Measurements on LiN3 (C2/m) find a highest zone-centre phonon of 2092 cm⁻¹ (infrared-active asymmetric azide stretch). LiN₃ (lithium azide) (C2/m) was studied in r2SCAN, where its highest zone-centre line's slope with pressure equals 8.41 cm⁻¹ per GPa, its highest zone-centre line's Grüneisen parameter equals 0.13, its highest Raman-active line's slope with pressure equals 5.37 cm⁻¹ per GPa, its least Grüneisen parameter of a zone-centre line above 50 cm⁻¹ equals -0.07, its bulk modulus under hydrostatic pressure equals 35 GPa and its highest vibration at Γ, without the longitudinal shift equals 2215 cm⁻¹.

Li₄TaB₄ (P3̄m1) was studied in r2SCAN, where its phonon-limited resistivity at 300 K along the best direction in r2SCAN equals 8.80 μΩ cm, its ratio of the highest to the lowest resistivity by direction in r2SCAN equals 6.01, its phonon-limited resistivity at 77 K by Ziman's formula in r2SCAN equals 1.08 μΩ cm, its rise of the phonon-limited resistivity with temperature at 300 K in r2SCAN equals 0.44 % per K, its Drude lifetime of the electrons at 300 K in r2SCAN equals 16.7 fs and its plasma energy in r2SCAN equals 4.91 eV.

Ba(N3)2 (P21/m) was studied in r2SCAN (remark: without LO-TO splitting), where its highest zone-center phonon equals 2197 cm-1.

Within PBEsol, PdBi₂ (Fm3̄m) is found to have a resistivity at 300 K of a square wire 8 nm wide, with spin-orbit coupling of 34.2 μΩ cm.

Zr5Pb3N (P63/mcm) was studied in r2SCAN, where its formation energy equals -0.73 eV/atom.

LiCa₂BiSe₄ (Pm) was studied in r²SCAN+rVV10, where its volume equals 25.3 Å³/atom.

CaYOs₂Si₂ (P4mm) was studied in PBE, where its volume equals 19.9 Å³/atom.

Y₅Ru₂Ge (I4/mcm) was studied in PBEsol, where its density equals 6.44 g/cm³ and its states at Fermi level equals 0.95 per eV per atom.

Within vdW-DF-cx, NbSCl (P3̄m1) is found to have a volume of 19.2 Å³/atom.

BaPd₂PH (P4mm) was studied in a learned potential, which relaxed it where DFT didn't, where its volume, as a learned potential alone relaxes it equals 18.39 Å³ per atom, its formation energy, as a learned potential alone relaxes it equals -0.536 eV per atom and its energy above rivals, as a learned potential alone relaxes it equals 209 meV per atom.

Within r2SCAN, Sc₄NiPt₃ (Im3̄m) is found to have a share of sunlight that a flat surface absorbs of 37 %, a plasmonic quality −ε1/ε2 at 800 nm of 1.06, a reflectance at 800 nm of 68 % and a transmittance of daylight through a film 10 nm thick of 51 %.

LiIr₂Sn (Fm3̄m) was studied in PBEsol, where its magnetic moment equals 0.00 μB/atom.